Computed values

## CoTaTe2 [P21/c]
PBEsol+DMFT at 600 K with a fixed double counting, paramagnetic results
paramagnet's gap by DMFT: 0.0 eV
mass enhancement by DMFT: 1.3
electronic heat capacity coefficient γ by DMFT, per formula unit: 6.9 mJ/(mol K²)
largest instantaneous local moment along one axis by DMFT: 1.43 μB
paramagnet's largest lasting local moment along one axis by DMFT: 0.2 μB

## CuNi2O4 [Fd-3m], double counting: fixed, kelvin: 600
PBEsol+DMFT at 600 K with a fixed double counting, paramagnetic results
paramagnet's gap by DMFT: 0.0 eV
mass enhancement by DMFT: 2.3
electronic heat capacity coefficient γ by DMFT, per formula unit: 28.5 mJ/(mol K²)
paramagnet's largest lasting local moment along one axis by DMFT: 0.7 μB
largest instantaneous local moment along one axis by DMFT: 1.41 μB

## Mn2NiAl [Pmma], double counting: fixed, kelvin: 600
PBEsol+DMFT at 600 K with a fixed double counting, paramagnetic results
paramagnet's gap by DMFT: 0.0 eV
paramagnet's largest lasting local moment along one axis by DMFT: 3.2 μB
largest instantaneous local moment along one axis by DMFT: 3.47 μB

## full-Heusler Co2MnGa, double counting: fixed, kelvin: 600
PBEsol+DMFT at 600 K with a fixed double counting, paramagnetic results
paramagnet's gap by DMFT: 0.0 eV
paramagnet's largest lasting local moment along one axis by DMFT: 3.3 μB
largest instantaneous local moment along one axis by DMFT: 3.50 μB
measured: Co2MnGa (L2_1 full Heusler, Fm-3m): band gap = 0 eV (metallic, no gap)